Compound & Space group & System & experiment & Theory & Result \\
\hline
ZnInAsS & R3m & - & - & HSE06 & calculated band-gap energy 0.92 eV \\
TaPt$_{3}$ & Pmmn & - & - & r²SCAN & net spin moment 0.00 μ_B/atom \\
(210) iron monoaluminide surface & P4/mmm & - & - & r²SCAN & specific surface energy 2.06 J/m² \\
CsLiCl$_{2}$ & C2/c & - & - & r²SCAN & incompressibility 16 GPa \\
ferroelectric LN & R3c & - & - & r²SCAN & net spin moment 0.00 μ_B/atom \\
AlAsSe$_{3}$ & Cmc2$_{1}$ & - & - & rev-vdW-DF2 & ρ 4.94 g/cc; energy relative to competing phases 19 meV atom⁻¹ \\
Mg$_{2}$ZnAs$_{2}$ & P3m1 & - & - & HSE06 & calculated lowest direct bandgap 1.43 eV \\
(0001) Ag$_{2}$MnF$_{6}$ surface & P$\bar{3}$ & - & - & r2SCAN+U & VBM depth below vacuum 7.08 eV \\
(103) BaPd$_{2}$Sb$_{2}$ surface & P4/nmm & - & - & r²SCAN & specific surface energy 0.65 J/m² \\
Zr3N & R-3c & - & - & r²SCAN & incompressibility 140 GPa \\
HfTiO4 & P2/c & - & HfTiO4 (orthorhombic alpha-PbO2 type, disordered, Pbcn): formation enthalpy = -2034 kJ/mol (powder, 298 K, oxide-melt solution calorimetry with tabulated oxide enthalpies) & r2SCAN+U & formation energy per atom -3.58 eV atom⁻¹ \\
Ca5Si2N6 & C2/m & (11-1) surface & - & r²SCAN & specific surface energy 1.23 J/m² \\
Ti$_{2}$NbPb & P4/mmm & - & - & r²SCAN & formation energy per atom -0.14 eV atom⁻¹ \\
L12 PdCu$_{3}$ & Pm$\bar{3}$m & - & - & r²SCAN & incompressibility 169 GPa \\
Ag$_{2}$Al$_{2}$Te$_{3}$Se & C2 & - & - & HSE06 & calculated band-gap energy 2.04 eV \\
(201) Ca$_{5}$Al$_{2}$Bi$_{6}$ surface & Pbam & - & - & r²SCAN & specific surface energy 0.50 J/m² \\
LiCuF2 & R-3m & - & - & r²SCAN & atomic volume 10.4 Å3/atom \\
SrAu$_{2}$ & Imma & - & volume = 24.15 Å³/atom (diffraction) & r²SCAN & atomic volume 24.7 Å3/atom \\
C$_{5}$H$_{11}$PN$_{2}$F$_{4}$ & P$\bar{1}$ & - & - & r2SCAN+rVV10 & incompressibility 15 GPa \\
MnP2O7 & P63/m & - & - & r2SCAN+U & incompressibility 81 GPa \\
Fe4CoAl2 & R-3m & - & - & r²SCAN & maximum magnetic moment on an individual atom 2.69 μ_B; magnetic polarization J 1.50 T; abs((N_↑ − N_↓)/(N_↑ + N_↓)) at E$_{F}$ 32 %; energy of the lowest non-ferromagnetic order relative to the ferromagnetic state 78 meV per magnetic atom \\
tribarium silicate & I4/mcm & - & volume = 16.62 Å³/atom (diffraction) & r²SCAN & atomic volume 16.7 Å3/atom \\
Zr4Co2In4Pb & P2/m & - & - & r²SCAN & maximum magnetic moment on an individual atom 1.23 μ_B; magnetic polarization J 0.00 T; abs((N_↑ − N_↓)/(N_↑ + N_↓)) at E$_{F}$ 0.00 %; energy of the lowest non-ferromagnetic order relative to the ferromagnetic state -51 meV per magnetic atom \\
CuCdAlS$_{3}$ & C222$_{1}$ & - & - & r²SCAN & net spin moment 0.00 μ_B/atom \\
MgCoO$_{2}$ & P2$_{1}$/m & - & - & PBEsol+DMFT at 600 K & share of a single magnetic ion species in the poorer gap edge's states by dynamical mean field theory (DMFT) 84 % \\
Mg3Sb2 & P-3m1 & - & bulk modulus = 36.4 GPa (resonant ultrasound spectroscopy) & r²SCAN & incompressibility 46 GPa \\
SrPt$_{2}$B & P6$_{2}$22 & - & - & r²SCAN & ρ 11.64 g/cc; energy relative to competing phases 40 meV atom⁻¹; cohesion energy 5.60 eV atom⁻¹; electronic density of states at the Fermi level N(E$_{F}$) 0.48 per eV per atom \\
Ra3Ga2O5F2 & I4/mmm & - & - & HSE06 & calculated band-gap energy 2.74 eV \\
Ni2GaGe3 & C2221 & - & - & r2SCAN+DMFT at 600 K with a fixed double counting, paramagnetic & paramagnetic DMFT band gap 0.0 eV; mass renormalisation factor within DMFT 1.10; Sommerfeld coefficient γ per formula unit from DMFT 3.5 mJ/(mol K²); maximum root-mean-square z component of the instantaneous local moment in DMFT 0.99 μ_B; largest long-lived local moment along one axis in paramagnetic DMFT 0.00 μ_B \\
ZrV$_{3}$O$_{9}$ & C2 & double counting: following, bands: pbesol, kelvin: 600 & - & PBEsol+DMFT at 600 K & minimum of the magnetic-ion character at the VBM and at the CBM (DMFT, 0 if gapless or if the gap is set by a wide band) 17 % \\
rock-salt barium telluride & Fm$\bar{3}$m & - & cohesive energy = 707 kJ/mol (heats of formation) & diffusion Monte Carlo on cohesion (with LDA's fixed nodes) & diffusion Monte Carlo cohesive energy 4.34 eV atom⁻¹ \\
(210) KAg$_{9}$Al$_{2}$ surface & I4$_{1}$/amd & - & - & r²SCAN & specific surface energy 0.78 J/m² \\